Q: What does GGA-PBE give for ruthenium nickel silicide (RuNi<sub>3</sub>Si<sub>8</sub>) in P4/mmm, no. 123?
A: The volume is 14 Å^3/atom.

Q: What does PET-OMat-S+D3(BJ) (machine-learned potential) give for ZrTe<sub>5</sub> (zirconium pentatelluride) in Cmcm, no. 63 (+1% uniaxial strain along [100])?
A: The volume is 32 Å^3/atom.

Task: estimate the PET-MAD-S 1.6 (machine-learned potential) result for ordered In<sub>1.5</sub>Al<sub>0.5</sub>NP in Cmm2, no. 35.
Answer: volume 19 Å^3/atom

Q: What does MACE-MPA-0 (machine-learned potential) give for platinum palladium nickel germanide (PtPdNi<sub>2</sub>Ge<sub>4</sub>) in Pm, no. 6?
A: The volume is 15 Å^3/atom.

Q: What does MACE-MPA-0 (machine-learned potential) give for Sc<sub>2</sub>Ga<sub>2</sub>SiO<sub>8</sub> in C2/m, no. 12?
A: The volume is 12 Å^3/atom.

Task: estimate the PET-OMat-S (machine-learned potential) result for terbium iridium silicide (TbIrSi<sub>2</sub>) in Immm, no. 71 (-3% uniaxial strain along [100]).
Answer: volume 18 Å^3/atom

Task: estimate the rVV10 result for Au2Bi2PNCl2 in R3m (at 1.5 GPa).
Answer: volume 24 Å^3/atom

Task: estimate the MACE-MPA-0 (machine-learned potential) result for Fe6Zn2CSe in P4/mmm.
Answer: volume 13 Å^3/atom

Q: What does r²SCAN give for indium scandium oxide (InScO<sub>3</sub>) in R-3c, no. 167?
A: The volume is 12 Å^3/atom.

Q: What does r²SCAN give for ordered Mg<sub>0.5</sub>Cd<sub>0.5</sub>SnO<sub>2</sub> in Pm, no. 6?
A: The volume is 17 Å^3/atom.

Task: estimate the GGA-PBEsol result for LiBiTiSnO6 in R3 (+1.5% uniaxial strain along [11-20]).
Answer: volume 12 Å^3/atom

Q: What does GGA-PBE give for intermetallic CoPtNi in Imm2, no. 44 (+2% biaxial strain in the (001) plane)?
A: The volume is 13 Å^3/atom.

Task: estimate the GGA-PBEsol result for TiCu2Al in P4mm.
Answer: volume 13 Å^3/atom
Measurements on TiCu2Al (Fm-3m) find a volume of 13.66 Å³/atom (diffraction).

Task: estimate the PW91 result for magnesium palladium fluoride (MgPdF<sub>4</sub>) in Cmmm, no. 65 (+2% biaxial strain in the (010) plane).
Answer: volume 13 Å^3/atom

Task: estimate the SevenNet-0 (machine-learned potential) result for anatase-type zirconium oxide.
Answer: volume 15 Å^3/atom
In experiments on ZrO2 (P21/c), the volume is 11.88 Å³/atom (diffraction).

Q: What does WC give for Sb (antimony) in I4<sub>1</sub>/amd, no. 141?
A: The volume is 28 Å^3/atom.
When Sb (R-3m) is measured, the volume is 30.14 Å³/atom (diffraction).

Q: What does GGA-PBEsol give for cubic cadmium selenide in F-43m, no. 216?
A: The volume is 28 Å^3/atom.
Measurements on CdSe (P63mc) find a volume of 28.05 Å³/atom (diffraction).

Task: estimate the r²SCAN result for Cd<sub>5</sub>ZnS<sub>3</sub>Se<sub>3</sub> in P3m1, no. 156.
Answer: volume 26 Å^3/atom

Task: estimate the GFN1-xTB (tight binding) result for ordered Sn<sub>0.2</sub>Si<sub>0.8</sub>C in P3m1, no. 156 (+1% uniaxial strain along [1-100]).
Answer: volume 12 Å^3/atom

Task: estimate the DFT-LDA result for AuBiTe2 in P3m1.
Answer: volume 35 Å^3/atom

Q: What does GGA-PBEsol give for niobium aluminum carbide (Nb<sub>3</sub>Al<sub>3</sub>C<sub>5</sub>) in P6<sub>3</sub>/mmc, no. 194 (at 5 GPa)?
A: The volume is 11 Å^3/atom.

Q: What does GGA-PBEsol give for Ga4AlN5 in I-4m2?
A: The volume is 11 Å^3/atom.

Task: estimate the PET-MAD-S 1.6 (machine-learned potential) result for SnSi<sub>4</sub>CGe<sub>4</sub> in Cm, no. 8 (+0.8% biaxial strain in the (001) plane).
Answer: volume 20 Å^3/atom

Task: estimate the PET-OMat-S (machine-learned potential) result for Tl<sub>3</sub>TaSe<sub>4</sub> (thallium tantalum selenide) in I-43m, no. 217.
Answer: volume 33 Å^3/atom

Task: estimate the GGA-PBEsol result for barium lead hafnium oxide (Ba<sub>2</sub>PbHfO<sub>6</sub>) in P4/mmm, no. 123.
Answer: volume 15 Å^3/atom

Task: estimate the DFT-LDA result for intermetallic Ni<sub>2</sub>CuSn in F-43m, no. 216.
Answer: volume 13 Å^3/atom
In experiments on Ni2CuSn (Fm-3m), the volume is 13.05 Å³/atom (diffraction).

Q: What does PET-MAD-S 1.6 (machine-learned potential) give for barium antimonide (BaSb<sub>2</sub>) in P6/mmm, no. 191?
A: The volume is 37 Å^3/atom.
Experiment gives BaSb2 (P21/m) a volume of 35.13 Å³/atom (diffraction).

Q: What does vdW-DF-cx give for hcp elemental silver in P6<sub>3</sub>/mmc, no. 194?
A: The volume is 17 Å^3/atom.
Experiment gives it a volume of 17.81 Å³/atom (diffraction).

Q: What does r²SCAN give for GaB<sub>2</sub>As<sub>3</sub> in Imm2, no. 44?
A: The volume is 16 Å^3/atom.

Q: What does MS2 give for In in Im-3m (-1% uniaxial strain along [111])?
A: The volume is 26 Å^3/atom.
In the lab, unstrained In (I4/mmm) shows a volume of 26.02 Å³/atom (diffraction).

Task: estimate the rev-vdW-DF2 result for WMoSTe3 in P3m1 (+2.4% biaxial strain in the (0001) plane).
Answer: volume 24 Å^3/atom

Task: estimate the GGA-PBE result for GeTi<sub>2</sub>O<sub>6</sub> in C2, no. 5.
Answer: volume 18 Å^3/atom